First-principles data

crystal  symmetry  case  theory  calculated E_gap [eV]  measured
ZnMgO2  P3m1  (0001)-plane biaxial strain: +0.5%  mBJ  3.32  ZnMgO2 (alloy, P63mc): band gap = 4.5 eV (film)